At the PBEsol level, TaNbP2 [C2] (Imm2 order) shows a cell volume per atom of 15 A^3/atom.
At the PBE level, Sn3Si5 [Pm] shows a cell volume per atom of 26 A^3/atom.
At the MACE-MPA-0 (machine-learned potential) level, ScInN2 [Pmn21] (+0.8% uniaxial strain along [001]) shows a cell volume per atom of 15 A^3/atom.
According to MACE-MPA-0 (machine-learned potential), TiWO$_{5}$ [No. 107] has a cell volume per atom of 18 A^3/atom.
At the PBEsol level, alpha-lead fluoride [No. 62] (biaxial ε$_{∥}$ = +1.2%, (001) plane) shows a cell volume per atom of 16 A^3/atom. Experimentally, unstrained PbF2 (Pnma) has a volume of 15.91 Å³/atom (diffraction).
According to PBEsol, zinc-blende gallium nitride [No. 216] (biaxial ε$_{∥}$ = +0.8%, (001) plane) has a cell volume per atom of 11 A^3/atom. As measured, unstrained GaN (P63mc) has a volume of 11.52 Å³/atom (diffraction).
According to rev-vdW-DF2, WZrS$_{3}$Se [No. 156] has a cell volume per atom of 21 A^3/atom.
At the RPBE level, CoHf$_{2}$ [No. 225] shows a cell volume per atom of 20 A^3/atom.
At the AM05 level, Sn$_{4}$CuAu$_{3}$ [No. 164] shows a cell volume per atom of 22 A^3/atom.
At the PBE level, TiGeO$_{4}$ [No. 47] (under uniaxial strain of +2% in the [100] direction) shows a cell volume per atom of 10 A^3/atom.
At the PBE level, AlGaNSb [No. 7] shows a cell volume per atom of 19 A^3/atom.
At the SevenNet-l3i5 (machine-learned potential) level, monoclinic barium bismuthate [No. 12] shows a cell volume per atom of 17 A^3/atom. When it is measured, the volume is 16.42 Å³/atom (diffraction).
At the PBE level, beta-Si3N4 [P63/m] (at 3 GPa) shows a cell volume per atom of 11 A^3/atom. In experiments on Si3N4 (P63/m) at ambient pressure, the volume is 10.39 Å³/atom (150 K, diffraction).
At the GFN1-xTB (tight binding) level, NbMoSe$_{4}$ [No. 187] shows a cell volume per atom of 19 A^3/atom.
At the PET-MAD-S 1.6+D3(BJ) (machine-learned potential) level, InAlN2 [P4/mmm] shows a cell volume per atom of 11 A^3/atom.
According to r²SCAN, PdSe2 [Pa-3] (+0.75% biaxial strain in the (110) plane) has a cell volume per atom of 20 A^3/atom. When unstrained PdSe2 (Pbca) is measured, the volume is 21.20 Å³/atom (diffraction).
According to PBE, MnCoPd$_{3}$Pt$_{3}$ [No. 25] has a cell volume per atom of 15 A^3/atom.
According to LDA, SnPbO$_{3}$ [No. 38] (biaxial ε$_{∥}$ = -2.4%, (001) plane) has a cell volume per atom of 13 A^3/atom. When unstrained SnPbO3 (Fd-3m) is measured, the volume is 15.39 Å³/atom (diffraction).
According to MACE-MPA-0 (machine-learned potential), pyrite iron disulfide [No. 205] has a cell volume per atom of 13 A^3/atom. As measured, it has a volume of 13.25 Å³/atom (295 K, diffraction).
At the PBE+D3(BJ) level, WMo$_{2}$NbSe$_{8}$ [No. 187] shows a cell volume per atom of 20 A^3/atom.
According to AM05, Ba$_{2}$BiTaO$_{6}$ [No. 25] (under uniaxial strain of +3% in the [001] direction) has a cell volume per atom of 18 A^3/atom.
According to AIREBO (force field), lonsdaleite (C) [P63/mmc] has a cell volume per atom of 6 A^3/atom. Measurements on C (P63/mmc) find a volume of 5.56 Å³/atom (diffraction).
According to PET-OMat-S (machine-learned potential), ordered PbS$_{0.5}$Te$_{0.5}$ [No. 12] has a cell volume per atom of 31 A^3/atom.
At the r²SCAN level, β-Ag2Te [P21/c] shows a cell volume per atom of 23 A^3/atom. In the lab, it shows a volume of 22.56 Å³/atom (297 K, diffraction).